RPBE run on Ga3NAs2 in I-4m2, (100) surface, 3.8 Å film (remark: doubtful: it includes the strain energy of another functional's geometry) finished: specific surface energy = 0.3 J m-2
PBE run on PtCuSn2 in Pnnm, (010) surface, 14.1 Å film finished: mean density of states in a window of roughly ±0.2 eV centred on E_F = 0.495 states/eV per atom
r²SCAN+D3(BJ) run on InGaSe2 in Cm finished: unit-cell edge length a = 11.02 angstrom, b = 3.911 angstrom, length of lattice vector c = 5.023 angstrom, mass per unit volume = 5.564 g cm⁻³, mean nearest-neighbour (NN) spacing = 2.513 angstrom, β (conventional cell) = 109.2 degrees
HSE06@PBE run on BiSbTe3 in R3m, sheet, 3 layers (remark: doubtful) finished: valence band maximum below the vacuum level = 4.9 eV
PBEsol run on CeNi2Ge2 in I4/mmm, (100) surface, 4.1 Å film finished: total magnetic moment per atom = 0.1 Bohr magnetons per atom
WC run on TaMoN in P4/nmm, No. 129 (remark: doubtful: it includes the strain energy of another functional's geometry) finished: formation enthalpy = -0.9 eV atom⁻¹
r2SCAN run on SnSi5C6 in P3m1, No. 156 finished: computed widest band gap in the vicinity of the Fermi level = 1.083 eV, computed electronic gap between occupied and empty levels = 1.083 eV
LDA run on elpasolite Cs2NaScF6 in Fm-3m, No. 225 finished: formation enthalpy = -3.6 eV atom⁻¹
PBEsol run on wurtzite zinc telluride, neutral antisite Zn on the Te sublattice, 36-atom cell (remark: doubtful) finished: total spin moment per cell = 0.499 μB, max. atomic spin moment m_s = 0.070 μB
revPBE run on orthorhombic NiGe in Pnma, (001) surface, 8.6 Å film (remark: doubtful: it includes the strain energy of another functional's geometry) finished: specific surface energy = 1.2 J m-2
PBEsol run on MnP-type nickel monosilicide, (100) surface, 5.1 Å film finished: work function φ = 4.9 eV [experiment: NiSi (Pnma): work function 4.84 eV]
PBE+rVV10L run on SnSi3C4 in P-43m, No. 215 (remark: doubtful: it includes the strain energy of another functional's geometry) finished: E_mix (ref. SiC and SnC, both F-43m) = 94.12 meV/atom
PBE run on La2NP in R-3m, No. 166, Ca on the La site, 1 in 14 finished: mean density of states in a window of roughly ±0.4 eV centred on E_F = 0.234 states/eV per atom
r2SCAN run on LiCoAs in P4/nmm, No. 129, neutral vacant Li site, 24-atom cell finished: average outward displacement of the defect's nearest neighbors = 0.002 angstrom, maximum host-atom displacement = 0.095 angstrom
PBE run on HgZnBiBr in P3m1, No. 156, (11-20) surface, 7.0 Å film finished: CBM depth below vacuum = 4.1 eV
HSE06+D3(BJ)-ATM run on magnesium tin nitride in P3m1, No. 156 finished: computed band gap = 0.8 eV [experiment: MgSnN2 (alloy, Fm-3m): band gap 2.3 eV]
r2SCAN run on α-zirconium in P63/mmc, No. 194, (10-10) surface, 8.3 Å film finished: mean density of states in a window of roughly ±0.4 eV centred on E_F = 1.650 states/eV per atom
PBEsol run on Hf3MoW2N6 in P-62m finished: mean density of states in a window of roughly ±0.4 eV centred on E_F = 0.401 states/eV per atom, E_mix (ref. HfWN2 and HfMoN2, both P-6m2) = -1.958 meV/atom
LDA run on PbCdTe2 in R-3m, (11-20) surface, 6.7 Å film finished: mean density of states in a window of roughly ±0.2 eV centred on E_F = 0.266 states/eV per atom
HSE06 run on K2PdAs2 in Cmcm, (100) surface, 6.6 Å film finished: valence band maximum below the vacuum level = 2.5 eV
PBE run on SrAg2 in Imma, (110) surface, 4.1 Å film finished: work function φ = 3.0 eV
HSE06@PBE run on chalcopyrite MgSiN2 in I-42d, (110) surface, 6.5 Å film finished: computed band gap = 3.6 eV [experiment: bulk MgSiN2 (Pna21): band gap 5.6 eV (X-ray emission and absorption)]
PET-OMat-S (machine-learned potential) run on sphalerite-type cadmium selenide, Cu on the Cd site, 1 in 16 finished: substitutional energy = 1.3 eV
HSE06@PBE run on cesium strontium bromide in Pnma, No. 62, (100) surface, 4.2 Å film finished: computed min. direct gap = 4.875 eV
PBEsol run on ZnCdO2 in P4/mmm, No. 123, (110) surface, 9.0 Å film finished: work function φ = 4.7 eV
MS2 run on Al in Fm-3m, (111) surface, 11.6 Å film finished: work function φ = 4.1 eV [experiment: work function 4.26 eV (fcc, (111) face, photoelectric)]
r2SCAN run on ScInN2 in P-1, neutral Sc vacancy (site 1 of 2), 24-atom cell finished: total spin moment per cell = 3.001 μB, max. atomic spin moment m_s = 0.352 μB
PBEsol run on HZO in Pmmn, No. 59, (010) surface, 5.4 Å film finished: CBM depth below vacuum = 2.3 eV
PBEsol run on GaAlAs2 in R3m, No. 160, (11-20) surface, 10.0 Å film finished: valence band maximum below the vacuum level = 5.1 eV
PBE run on Al6As4SbP in Cm, No. 8, (010) surface, 12.3 Å film finished: specific surface energy = 0.7 J m-2
PET-MAD-S 1.6 (machine-learned potential) run on Cu4Zn in I4/m, No. 87 finished: formation enthalpy = -0.1 eV atom⁻¹
HSE06@PBE run on magnesium telluride in Cmc21, No. 36, under +1.5% of biaxial strain in the (10-10) plane finished: computed widest band gap in the vicinity of the Fermi level = 3.020 eV, computed electronic gap between occupied and empty levels = 3.020 eV [experiment: unstrained MgTe (F-43m): band gap 3.6 eV]